First-principles data

crystal, symmetry, system, method, average volume per atom [A^3/atom], observed
CsBaBr2Cl, Pnma, no spin, PBE, 44.5, -
Br2Ca, "C2/c, #15", -, r2SCAN+rVV10, 33.4, Br2Ca (Pnnm): volume = 32.74 Å³/atom (diffraction)
MgH2P2O5, P-4, -, PBE, 21.4, -
Bi2Cs2PbSn, "P3m1, #156", -, HSE06, 44.9, -
Fe4KMnO9Rb, "P-1, #2", -, r2SCAN+U, 13.3, -
B2H8Na, "Fm-3m, #225", -, r2SCAN, 8.0, -
CaScSiB7, Pmc21, -, r2SCAN, 11.0, -
V4O5F, C2, -, r2SCAN+U, 10.4, -
Cl2K, "C2/m, #12", -, r2SCAN, 32.1, -
Ba2Cu3O5, "P-62m, #189", -, r2SCAN, 16.5, -
CaLa2Os, "Pnma, #62", -, r2SCAN, 30.7, -
Pt4SbSe3, P-42m, -, r2SCAN, 22.8, -
Au2CaKSb2, "P-3m1, #164", -, r2SCAN+rVV10, 28.4, -
Al5B2C2Mo, "P3m1, #156", -, r2SCAN, 12.2, -
Mg3PoSe2, "Cmc21, #36", -, r2SCAN+rVV10, 29.1, -
LaN5SiTh2, "I4/mcm, #140", -, r2SCAN, 14.3, -
Si3Y3Zr2, "P63/mcm, #193", -, PBE, 22.1, -
Sc2NbB6, P6/mmm, -, r2SCAN, 9.6, -
Zr6TcSn2, P-62m, -, r2SCAN, 21.9, -
HfNi2Sb, "P63/mmc, #194", -, r2SCAN, 15.6, -
Mg2O7STe, "P1, #1", -, r2SCAN, 13.8, -
B6Cr12La, "C2/m, #12", -, r2SCAN, 10.8, -
KCuH2, I4/mcm, -, r2SCAN, 15.6, -
Ga2Pd3TeZr3, "P3m1, #156", -, r2SCAN, 20.4, -